Within HSE06, stillwellite-(Ce) (CeSiBO5) is found to have a computed least direct gap of 4.68 eV.
Within r²SCANh, monoclinic Ti3Pb2O8 [P21/m] is found to have a computed least direct gap of 3.63 eV, a computed band gap with spin-orbit coupling of 3.71 eV, a density of 6.20 g/cm³ and an energy above competing phases of 66 meV/atom.
SrLaMgTaO6 [Pc] was studied in HSE06, where its computed least direct gap equals 5.89 eV, its density equals 6.91 g/cm³ and its energy above competing phases equals -5 meV/atom.
Cd2Si2AsP3 [C2] was studied in HSE06, where its computed least direct gap equals 1.88 eV.
Within HSE06, trigonal MnBaTeO6 [P312] is found to have a computed least direct gap of 3.85 eV.
hexagonal PtZn3Nd4Ba4O15 [P63mc] was studied in HSE06 (remark: 4f levels left out), where its computed least direct gap equals 4.30 eV.
Within HSEsol, monoclinic ThLi2Te3 [C2/m] is found to have a computed least direct gap of 1.75 eV, a computed band gap with spin-orbit coupling of 1.56 eV, a density of 6.11 g/cm³ and an energy above competing phases of 25 meV/atom.
Within HSE06, cubic Au3Er3Sb4 [I-43d] (remark: 4f levels left out) is found to have a computed least direct gap of 1.17 eV.
cubic AgBC4N4 [P-43m] was studied in HSE06, where its computed least direct gap equals 6.09 eV.
Within HSE06, cubic Ni3Zr3Sb4 [I-43d] is found to have a computed least direct gap of 0.90 eV.
Within HSE06, scheelite-type MoPbO4 is found to have a computed least direct gap of 3.76 eV.
tetragonal PbTl4Te3 [I4/mcm] was studied in r²SCANh, where its computed least direct gap equals 0.75 eV, its density equals 8.75 g/cm³ and its energy above competing phases equals -14 meV/atom. In the lab, it shows a band gap of 0.19 eV (tetragonal, single crystal, ellipsometry / UV-vis diffuse reflectance) and a density of 9.161 g/cm³ (tetragonal, calculated from measured lattice parameters, X-ray).
triclinic Al2MgCa2Si3O12 [P-1] was studied in HSE06, where its computed least direct gap equals 6.92 eV.
Within HSE06, triclinic InI7 [P-1] is found to have a computed least direct gap of 1.67 eV and a computed band gap with spin-orbit coupling of 1.40 eV.
Within HSE06, AgScO2 [P63/mmc] is found to have a computed least direct gap of 4.24 eV and a computed band gap with spin-orbit coupling of 3.53 eV. When AgScO2 (R-3m) is measured, the optical gap is 3.8 eV (powder, diffuse reflectance).
monoclinic W4Ba7O19 [C2/m] was studied in r²SCANh, where its computed least direct gap equals 4.17 eV, its computed band gap with spin-orbit coupling equals 4.05 eV, its density equals 7.49 g/cm³ and its energy above competing phases equals -8 meV/atom.
Within HSE06+D3, ilmenite TiCdO3 [R-3] is found to have a computed least direct gap of 4.85 eV, a density of 6.02 g/cm³ and an energy above competing phases of -29 meV/atom. In experiments on it, the density is 5.8 g/cm³ (ilmenite). In experiments on TiCdO3 (R-3), the band gap is 4.0 eV (film, 151.04 nm, UV-Vis transmission).
Within HSE06, CaZn2F6 [C2/m] is found to have a computed least direct gap of 7.40 eV.
RbCu3Se2 [C2] was studied in HSE06, where its computed least direct gap equals 1.14 eV and its density equals 5.65 g/cm³.
Within HSE06, hexagonal TaLiO2 [P63/mmc] is found to have a computed least direct gap of 2.71 eV and a computed band gap with spin-orbit coupling of 2.47 eV.
Within r2SCAN, tetragonal HgMgSi2P4 [I-4] is found to have a computed least direct gap of 1.84 eV.
chalcopyrite MgSiP2 was studied in HSE06, where its computed least direct gap equals 1.99 eV, its density equals 2.28 g/cm³ and its energy above competing phases equals -68 meV/atom. Experiment gives it a band gap of 2.03 eV (chalcopyrite, 298 K, pseudodirect, E perpendicular to c, photoconductivity) and a density of 2.296 g/cm³ (chalcopyrite, X-ray).
Within HSE06, CaU2O6 [Immm] is found to have a computed least direct gap of 2.56 eV.
Within r²SCANh, SrGa2O4 [P63] is found to have a computed least direct gap of 4.49 eV, a computed band gap with spin-orbit coupling of 4.49 eV, a density of 4.81 g/cm³ and an energy above competing phases of 18 meV/atom. When SrGa2O4 (phase not stated) is measured, the optical gap is 4.7 eV (optical absorption).
rhombohedral ordered Ga0.5Al0.5Sb [R3m] was studied in HSE06+D3, where its computed least direct gap equals 1.21 eV, its density equals 5.07 g/cm³ and its energy above competing phases equals 4 meV/atom.
FePSe [P21/c] was studied in HSE06, where its computed least direct gap equals 1.20 eV.
orthorhombic Sn3Rb2O7 [Pnma] was studied in r2SCAN, where its computed least direct gap equals 2.36 eV.
Within HSE06, Zn2SiO4 [I-42d] is found to have a computed least direct gap of 4.76 eV, a density of 4.63 g/cm³ and an energy above competing phases of 26 meV/atom. Experiment gives Zn2SiO4 (willemite, R-3) a band gap of 5.4 eV and a density of 4.17 g/cm³ (X-ray density from cell).
Within HSE06, monoclinic NiZnSi2O6 [C2/c] is found to have a computed least direct gap of 5.26 eV.
Within r2SCAN, cubic Cd4OSe3 [P-43m] is found to have a computed least direct gap of 0.27 eV.
Within HSE06, orthorhombic AlMg2CuSe4 [Pmn21] is found to have a computed least direct gap of 2.83 eV and a computed band gap with spin-orbit coupling of 2.77 eV.
orthorhombic HgMg2Te3 [Cmc21] was studied in HSE06, where its computed least direct gap equals 2.13 eV and its computed band gap with spin-orbit coupling equals 1.84 eV.